Computed values

r²SCAN gives trigonal YRhTeO₆ (P3̄1c) a Pugh's ratio B/G of 2.21, a longitudinal wave speed c_L of 6.56 km/s, a S-wave velocity V_S of 3.49 km/s, an average speed of sound of 3.89 km/s, a Debye temperature θ_D of 499 K and a κ_L,min of 1.4 W m-1 K-1.

r²SCAN predicts that Sr2Fe3O3S2 (Pbam) has a Pugh's ratio B/G of 2.09, a longitudinal wave speed c_L of 5.48 km/s, a S-wave velocity V_S of 2.96 km/s, an average speed of sound of 3.31 km/s, a Debye temperature θ_D of 400 K and a κ_L,min of 1.0 W m-1 K-1.

r²SCAN gives monoclinic K₃BaCu₇S₆ (C2/m) a Pugh's ratio B/G of 1.85, a longitudinal wave speed c_L of 4.14 km/s, a S-wave velocity V_S of 2.32 km/s, an average speed of sound of 2.58 km/s, a Debye temperature θ_D of 277 K and a κ_L,min of 0.63 W m-1 K-1.

r²SCAN gives trigonal Ba₃Ir₂H₁₂ (P3̄m1) a Pugh's ratio B/G of 2.22, a longitudinal wave speed c_L of 3.18 km/s, a S-wave velocity V_S of 1.69 km/s, an average speed of sound of 1.89 km/s, a Debye temperature θ_D of 235 K and a κ_L,min of 0.64 W m-1 K-1.

r²SCAN gives hexagonal Nb₂PtGa₃ (P6₃/mmc) (remark: metallic, and in good metals electrons carry most of the heat) a Pugh's ratio B/G of 2.06, a longitudinal wave speed c_L of 5.38 km/s, a S-wave velocity V_S of 2.92 km/s, an average speed of sound of 3.26 km/s, a Debye temperature θ_D of 389 K and a κ_L,min of 1.0 W m-1 K-1.

r²SCAN gives monoclinic MgRhGa₂ (P2₁/c) (remark: metallic, and in good metals electrons carry most of the heat) a Pugh's ratio B/G of 1.98, a longitudinal wave speed c_L of 5.07 km/s, a S-wave velocity V_S of 2.79 km/s, an average speed of sound of 3.11 km/s, a Debye temperature θ_D of 365 K and a κ_L,min of 0.92 W m-1 K-1.

r²SCAN+rVV10 gives triclinic ReCO₄N₃H₆ (P1̄) a Pugh's ratio B/G of 1.99, a longitudinal wave speed c_L of 3.17 km/s, a S-wave velocity V_S of 1.74 km/s, an average speed of sound of 1.94 km/s, a Debye temperature θ_D of 269 K and a κ_L,min of 0.80 W m-1 K-1.

r²SCAN+rVV10 gives tetragonal SrTe₂ (I4/mcm) a Pugh's ratio B/G of 1.63, a longitudinal wave speed c_L of 3.49 km/s, a S-wave velocity V_S of 2.03 km/s, an average speed of sound of 2.25 km/s, a Debye temperature θ_D of 206 K and a κ_L,min of 0.40 W m-1 K-1.

r²SCAN gives ScAgGa2 (P4/mmm) (remark: metallic, and in good metals electrons carry most of the heat) a Pugh's ratio B/G of 1.90, a longitudinal wave speed c_L of 4.71 km/s, a S-wave velocity V_S of 2.62 km/s, an average speed of sound of 2.92 km/s, a Debye temperature θ_D of 335 K and a κ_L,min of 0.82 W m-1 K-1.

r²SCAN gives tetragonal Ba₃NiON₂ (P4/mmm) a Pugh's ratio B/G of 2.25, a longitudinal wave speed c_L of 4.35 km/s, a S-wave velocity V_S of 2.30 km/s, an average speed of sound of 2.57 km/s, a Debye temperature θ_D of 276 K and a κ_L,min of 0.65 W m-1 K-1.

r²SCAN+rVV10 gives monoclinic Ga₂AlAsTe₃ (Cm) a Pugh's ratio B/G of 1.62, a longitudinal wave speed c_L of 3.91 km/s, a S-wave velocity V_S of 2.28 km/s, an average speed of sound of 2.52 km/s, a Debye temperature θ_D of 246 K and a κ_L,min of 0.51 W m-1 K-1.

r²SCAN gives orthorhombic Fe₇C₃ (Pnma) (remark: metallic, and in good metals electrons carry most of the heat) a Pugh's ratio B/G of 2.71, a longitudinal wave speed c_L of 6.87 km/s, a S-wave velocity V_S of 3.42 km/s, an average speed of sound of 3.83 km/s, a Debye temperature θ_D of 546 K and a κ_L,min of 1.7 W m-1 K-1.

r²SCAN+rVV10 gives Na2LiSb (P63/mmc) a Pugh's ratio B/G of 1.27, a longitudinal wave speed c_L of 4.20 km/s, a S-wave velocity V_S of 2.60 km/s, an average speed of sound of 2.87 km/s, a Debye temperature θ_D of 291 K and a κ_L,min of 0.61 W m-1 K-1.

r²SCAN gives tetragonal TiCr₂Pt₉ (P4/mmm) (remark: metallic, and in good metals electrons carry most of the heat) a Pugh's ratio B/G of 2.47, a longitudinal wave speed c_L of 4.60 km/s, a S-wave velocity V_S of 2.36 km/s, an average speed of sound of 2.64 km/s, a Debye temperature θ_D of 320 K and a κ_L,min of 0.86 W m-1 K-1.

r²SCAN gives orthorhombic Mg₅In (Cmmm) (remark: metallic, and in good metals electrons carry most of the heat) a Pugh's ratio B/G of 1.90, a longitudinal wave speed c_L of 4.99 km/s, a S-wave velocity V_S of 2.77 km/s, an average speed of sound of 3.09 km/s, a Debye temperature θ_D of 326 K and a κ_L,min of 0.74 W m-1 K-1.

r²SCAN predicts that henmilite (Ca₂Cu[B(OH)₄]₂(OH)₄) (P1̄) has a Pugh's ratio B/G of 1.95, a longitudinal wave speed c_L of 5.36 km/s, a S-wave velocity V_S of 2.96 km/s, an average speed of sound of 3.29 km/s, a Debye temperature θ_D of 483 K and a κ_L,min of 1.5 W m-1 K-1.

r²SCAN gives tetragonal ordered CaIn₂.₅Ga₀.₅ (I4/mmm) (remark: metallic, and in good metals electrons carry most of the heat) a Pugh's ratio B/G of 1.62, a longitudinal wave speed c_L of 3.59 km/s, a S-wave velocity V_S of 2.09 km/s, an average speed of sound of 2.32 km/s, a Debye temperature θ_D of 237 K and a κ_L,min of 0.51 W m-1 K-1.

r²SCAN gives tetragonal Sc₂Mg₂CuAu₂Zn (P4̄m2) (remark: metallic, and in good metals electrons carry most of the heat) a Pugh's ratio B/G of 2.38, a longitudinal wave speed c_L of 4.32 km/s, a S-wave velocity V_S of 2.24 km/s, an average speed of sound of 2.51 km/s, a Debye temperature θ_D of 287 K and a κ_L,min of 0.73 W m-1 K-1.

r²SCAN predicts that monoclinic HfNb₃Mn₈ (Cm) (remark: metallic, and in good metals electrons carry most of the heat) has a Pugh's ratio B/G of 1.03, a longitudinal wave speed c_L of 5.34 km/s, a S-wave velocity V_S of 3.48 km/s, an average speed of sound of 3.81 km/s, a Debye temperature θ_D of 461 K and a κ_L,min of 1.1 W m-1 K-1.

r²SCAN+rVV10 gives orthorhombic Sn₄Sb₃Se (Cmmm) (remark: metallic, and in good metals electrons carry most of the heat) a Pugh's ratio B/G of 2.05, a longitudinal wave speed c_L of 3.79 km/s, a S-wave velocity V_S of 2.06 km/s, an average speed of sound of 2.30 km/s, a Debye temperature θ_D of 226 K and a κ_L,min of 0.48 W m-1 K-1.

r²SCAN predicts that monoclinic Cu₃Au₂Si (Cm) (remark: metallic, and in good metals electrons carry most of the heat) has a Pugh's ratio B/G of 4.85, a longitudinal wave speed c_L of 3.83 km/s, a S-wave velocity V_S of 1.54 km/s, an average speed of sound of 1.75 km/s, a Debye temperature θ_D of 215 K and a κ_L,min of 0.66 W m-1 K-1.

r²SCAN predicts that Ti2Co2IrPtZn2 (P-4m2) (remark: metallic, and in good metals electrons carry most of the heat) has a Pugh's ratio B/G of 2.68, a longitudinal wave speed c_L of 5.05 km/s, a S-wave velocity V_S of 2.52 km/s, an average speed of sound of 2.83 km/s, a Debye temperature θ_D of 354 K and a κ_L,min of 0.99 W m-1 K-1.

r²SCAN+rVV10 gives kaolinite Al₂Si₂O₅(OH)₄ a Pugh's ratio B/G of 2.40, a longitudinal wave speed c_L of 6.37 km/s, a S-wave velocity V_S of 3.29 km/s, an average speed of sound of 3.69 km/s, a Debye temperature θ_D of 518 K and a κ_L,min of 1.6 W m-1 K-1. Experiment gives it a longitudinal speed of sound of 5.51 km/s (kaolinite), a transverse speed of sound of 2.84 km/s (kaolinite) and a Debye temperature of 500 K (powder, calorimetric, adiabatic calorimetry).

r²SCAN predicts that tetragonal Mn₃Au₄ (I4/mmm) (remark: metallic, and in good metals electrons carry most of the heat) has a Pugh's ratio B/G of 3.46, a longitudinal wave speed c_L of 3.48 km/s, a S-wave velocity V_S of 1.59 km/s, an average speed of sound of 1.79 km/s, a Debye temperature θ_D of 210 K and a κ_L,min of 0.57 W m-1 K-1.

r²SCAN+rVV10 gives monoclinic Ga₂SbOCl₇ (P2₁/m) a Pugh's ratio B/G of 1.68, a longitudinal wave speed c_L of 2.53 km/s, a S-wave velocity V_S of 1.46 km/s, an average speed of sound of 1.62 km/s, a Debye temperature θ_D of 162 K and a κ_L,min of 0.34 W m-1 K-1.

r²SCAN predicts that hexagonal Y₃MnAl₃Si₂ (P6̄2m) (remark: metallic, and in good metals electrons carry most of the heat) has a Pugh's ratio B/G of 1.28, a longitudinal wave speed c_L of 6.51 km/s, a S-wave velocity V_S of 4.03 km/s, an average speed of sound of 4.44 km/s, a Debye temperature θ_D of 492 K and a κ_L,min of 1.1 W m-1 K-1.

r²SCAN+rVV10 predicts that triclinic SrBi₅O₉ (P1) has a Pugh's ratio B/G of 2.33, a longitudinal wave speed c_L of 3.41 km/s, a S-wave velocity V_S of 1.78 km/s, an average speed of sound of 1.99 km/s, a Debye temperature θ_D of 230 K and a κ_L,min of 0.58 W m-1 K-1.

r²SCAN gives B1 aluminium nitride a Pugh's ratio B/G of 1.15, a longitudinal wave speed c_L of 12.0 km/s, a S-wave velocity V_S of 7.61 km/s, an average speed of sound of 8.37 km/s, a Debye temperature θ_D of 1235 K and a κ_L,min of 3.7 W m-1 K-1. In experiments on AlN (P63mc), the longitudinal speed of sound is 10570 m/s, the mean speed of sound is 7.092 km/s (single crystal, average of measured single-crystal elastic constants) and the Debye temperature is 950 K. In experiments on AlN (wurtzite, P63mc), the transverse speed of sound is 6333 m/s.

r²SCAN gives cubic MgNiCuIn (F4̄3m) (remark: metallic, and in good metals electrons carry most of the heat) a Pugh's ratio B/G of 2.34, a longitudinal wave speed c_L of 4.82 km/s, a S-wave velocity V_S of 2.52 km/s, an average speed of sound of 2.82 km/s, a Debye temperature θ_D of 340 K and a κ_L,min of 0.90 W m-1 K-1.

r²SCAN predicts that α-sodium iridate has a Pugh's ratio B/G of 1.99, a longitudinal wave speed c_L of 5.06 km/s, a S-wave velocity V_S of 2.78 km/s, an average speed of sound of 3.09 km/s, a Debye temperature θ_D of 411 K and a κ_L,min of 1.2 W m-1 K-1.

r²SCAN gives Ir4Ag2B3 (Amm2) (remark: metallic, and in good metals electrons carry most of the heat) a Pugh's ratio B/G of 2.55, a longitudinal wave speed c_L of 4.74 km/s, a S-wave velocity V_S of 2.41 km/s, an average speed of sound of 2.70 km/s, a Debye temperature θ_D of 346 K and a κ_L,min of 0.99 W m-1 K-1.

r²SCAN+U predicts that trigonal Sr₃CoTi₂O₉ (P3̄m1) has a Pugh's ratio B/G of 1.59, a longitudinal wave speed c_L of 7.91 km/s, a S-wave velocity V_S of 4.63 km/s, an average speed of sound of 5.13 km/s, a Debye temperature θ_D of 677 K and a κ_L,min of 1.9 W m-1 K-1.